Simulation summary

[r2SCAN+D3(BJ)] Bi-V: density of states within about 0.2 eV of the Fermi energy = 0.612 states/eV per atom, Fermi-surface average of v_F = 14.29 10⁵ m/s
[DFT (LDA)] Ge3Sn [P3m1]: density of states within about 0.2 eV of the Fermi energy = 0.068 states/eV per atom
[DFT (LDA)] SnSi5 (tin silicide) [C2/m]: mean atomic volume = 21.8 A^3/atom
[DFT (r2SCAN)] BiAlO3 [R3m], +1.5% biaxial strain in the (0001) plane: directionally averaged hole effective mass (harmonic mean) = 1.392 m_0, E_strain = 5.517 meV per atom, average in-plane normal stress (+ tensile, − compressive) = 5.518 GPa
[DFT (PBE)] TmSm2Fe2Si3 (thulium samarium iron silicide) [Cmcm]: formation energy per atom = -0.62 eV atom⁻¹
[DFT (PBE)] Y2LuScO6 [R3], R3 order with 54% unlike pairs: formation energy per atom = -3.57 eV atom⁻¹
[rSCAN] TiSi (titanium silicide) [Cmmm], [001] axis strained uniaxially by +1.5%: density of states within about 0.2 eV of the Fermi energy = 0.535 states/eV per atom
[PET-OMat-S (machine-learned potential)] C5Mo3Si3 [Cm]: K_0 = 200 GPa
[DFT (PBE)] ScLuAl2O6 (scandium lutetium aluminum oxide) [I-42m]: formation energy per atom = -3.18 eV atom⁻¹
[Stillinger-Weber (force field)] SeTeZn2 [P-4m2], (100) in-plane biaxial strain of -0.5%: E_strain = 0.521 meV per atom, average in-plane normal stress (+ tensile, − compressive) = -0.666 GPa
[WC] L10 FePt [P4/mmm], (001) in-plane biaxial strain of +0.8%: mean atomic volume = 13.7 A^3/atom [measured: unstrained FePt (P4/mmm): volume 13.80 Å³/atom (diffraction)]
[HSE06@PBE] W4S3Se5 [P3m1], -2% biaxial strain in the (0001) plane: computed electronic band gap = 1.22 eV
[PBE+D3(BJ)] TiS2 (titanium sulfide) [P6_3mc], using the SnS2 cell parameters (remark: doubtful: the gap is so narrow that the bands may be inverted): directionally averaged hole effective mass (harmonic mean) = 0.730 m_0
[EAM (force field)] Pt4Pd [R-3m], +1.6% biaxial strain in the (0001) plane, other dimensions held: E_strain = 13.55 meV per atom, average in-plane normal stress (+ tensile, − compressive) = 8.527 GPa
[DFT (PBEsol)] SnSi3O8 [C2/m], -3% uniaxial strain along [010], other dimensions held: tension-positive uniaxial stress = -20.46 GPa
[DFT (LDA)] C3Ge2Si4Sn [R3m], under 8 GPa: unit-cell parameter a = 3.341 Å, c-axis lattice parameter = 43.59 Å, mass density = 4.874 g/cm³, mean nearest-neighbour distance = 1.991 Å
[GW (G0W0 from PBE)] cubic O3SrTi [Pm-3m]: computed electronic band gap = 3.39 eV [measured: band gap 3.2 eV (cubic perovskite)]
[DFT (LDA)] Ba2BiNbO6 (barium bismuth niobium oxide) [P4/mmm]: density of states within about 0.2 eV of the Fermi energy = 0.118 states/eV per atom
[DFT (LDA)] beta-Ge2Mo [I4/mmm]: density of states within about 0.2 eV of the Fermi energy = 0.252 states/eV per atom, Fermi-surface average of v_F = 4.143 10⁵ m/s
[PET-OMat-S (machine-learned potential)] TiHf2NbO8 [Pmmm]: K_0 = 212 GPa
[AM05] CsLaZr2Se6 (cesium lanthanum zirconium selenide) [P-6m2]: density of states within about 0.2 eV of the Fermi energy = 0.289 states/eV per atom
[GFN1-xTB (tight binding)] 2H-Se2W, (0001) in-plane biaxial strain of -0.75%: computed E_g^dir = 2.084 eV [measured: unstrained Se2W (2H, P63/mmc): smallest direct gap 1.71 eV (77 K, A exciton transition energy, exciton binding not added)]
[MACE-MPA-0 (machine-learned potential)] SnSiO4 [Pnc2], +1.12% shear strain between [001] and [010]: E_strain = 0.133 meV per atom, τ = 0.379 GPa
[DFT (PBEsol)] InGaSe2 (indium gallium selenide), two-dimensional structure, under an in-plane biaxial strain of +2% (remark: without LO-TO splitting): highest phonon wavenumber at q = 0 (without LO–TO splitting) = 264 cm⁻¹